- GaAl3Sb2As2 (space group Pm, monoclinic), uniaxial strain ∥ [010]: -1%: GGA-PBEsol lowest zone-centre optic mode frequency (negative when imaginary) 47.13 1/cm
- Ga4Se3S (space group P3m1, trigonal): PET-OMAD-S+D3(BJ) (machine-learned potential) formation enthalpy -0.6 eV/atom
- Pb2SSe (space group R-3m, rhombohedral), (0001) in-plane biaxial strain of +1.5%: GGA-PBEsol strain energy 2.802 meV/atom, mean in-plane stress σ∥ (positive = tensile) 1.130 GPa
- 8H-zinc sulfide: r²SCAN unit-cell parameter a 3.809 Å, lattice parameter c 24.90 Å, mass density 4.138 g/cm3, average nearest-neighbor distance 2.332 Å, minimum first-shell coordination distance d_min of Zn 2.332 Å, maximum first-shell Zn–neighbour separation r_max 2.338 Å [experimental value: a = 3.82, c = 24.96 Å (8H); ZnS (phase not stated): density 4.087 g/cm³ (298 K)]
- Al3Ga2P4As (space group R3m, rhombohedral): DFT-LDA me* 0.35 m0
- KYIn2Sb2 (space group Pmm2, orthorhombic), external pressure of 3 GPa: PET-OMat-S (machine-learned potential) (remark: doubtful: it relaxed to a cell whose proportions differ from the given one's by over 8%) atomic volume 28 A^3/atom
- indium germanate (space group Fd-3m, cubic), external pressure of 4.5 GPa: PET-MAD-S 1.6 (machine-learned potential) atomic volume 10 A^3/atom [experimental value: In2Ge2O7 (C2/m) at ambient pressure: volume 12.54 Å³/atom (diffraction)]
- germanium selenide, free-standing 2D crystal, ε_biax = +3% in plane: HSE (remark: doubtful) theoretical smallest valence-to-conduction band gap at the same k-point 1.598 eV
- arsenic triselenide, free-standing 2D crystal, uniaxial strain εxx = -1.2%, x ∥ shortest lattice vector: GGA-PBEsol EA 4.3 eV
- Sn3GeO4 (space group Cm, monoclinic): rev-vdW-DF2 atomic volume 17 A^3/atom
- Ga3AsSb2 (space group I-4m2, tetragonal), (001) plane strained biaxially by +4.5%, remaining dimensions unchanged: DFT-LDA strain energy 39.62 meV/atom, mean in-plane stress σ∥ (positive = tensile) 5.075 GPa
- iron selenide, free-standing 2D crystal, ε_biax = +1% in plane: GGA-PBE (remark: doubtful) workfunction 4.4 eV
- MgZnO2 (space group Pmc21), +1.6% uniaxial strain along [100]: GGA-PBEsol (remark: without LO-TO splitting) highest Γ-point phonon frequency 549 1/cm
- matlockite PbFCl, external pressure of 2 GPa: GGA-PBEsol me* 0.40 m0
- La2Mn2O7 (space group Fd-3m, cubic), constrained to the Y2Mn2O7 lattice: HSE03 maximum atom-resolved spin moment 2.579 Bohr magnetons
- PdAuSn8 (space group C222, orthorhombic), (001) in-plane biaxial strain of +0.75%: MACE-MPA-0 (machine-learned potential) strain energy 0.685 meV/atom, mean in-plane stress σ∥ (positive = tensile) 0.571 GPa